At the vdW-DF-cx level, PtCoSTe in R3m, no. 160 shows a DOS within ~0.2 eV of E_F of 0.867 states/eV per atom and a mean Fermi velocity ⟨v_F⟩ of 3.484 10⁵ m/s.
At the revTPSS level, CoAl5 in P2/m (+2% biaxial strain in the (001) plane) shows a DOS within ~0.2 eV of E_F of 0.388 states/eV per atom.
At the DFT-r2SCAN level, vanadium tungsten nitride (VWN) in P4/nmm, no. 129 (on the lattice of ZrWN) shows a DOS within ~0.2 eV of E_F of 0.393 states/eV per atom.
At the WC level, NaGe2 in P-3m1 shows a DOS within ~0.2 eV of E_F of 0.462 states/eV per atom, a mean Fermi velocity ⟨v_F⟩ of 4.986 10⁵ m/s, a G_VRH of 16.11 GPa, a Young's modulus (Voigt–Reuss–Hill average) of 41.42 GPa, a second-order elastic constant C11 of 88.03 GPa and a second-order elastic constant C12 of 25.29 GPa.
According to optB88-vdW, hafnium tantalum carbide (HfTaC2) in P4/mmm, no. 123 has a DOS within ~0.2 eV of E_F of 0.268 states/eV per atom, a mean Fermi velocity ⟨v_F⟩ of 8.052 10⁵ m/s, a G_VRH of 209.7 GPa, a Young's modulus (Voigt–Reuss–Hill average) of 503.8 GPa, a second-order elastic constant C11 of 548.4 GPa and a second-order elastic constant C12 of 175.3 GPa. Experimentally, HfTaC2 (alloy, Fm-3m) has a Young's modulus of 549 GPa (95.7% dense).
According to SCAN, NaTiNBr in R3m, no. 160 (+3% biaxial strain in the (0001) plane) (remark: doubtful) has a DOS within ~0.2 eV of E_F of 0.209 states/eV per atom and a spin polarisation in the vicinity of the Fermi level of 99.80 %.
At the LDA (VWN) level, bcc Ag shows a DOS within ~0.2 eV of E_F of 0.279 states/eV per atom and a mean Fermi velocity ⟨v_F⟩ of 13.75 10⁵ m/s.
According to DFT-PBE, nickel aluminum arsenide (Ni2AlAs) in Pmn2_1, no. 31 (-0.8% biaxial strain in the (001) plane) has a DOS within ~0.2 eV of E_F of 0.321 states/eV per atom, a strain energy of 1.160 meV per atom and a half-trace of the in-plane stress tensor (compression negative) of -1.653 GPa.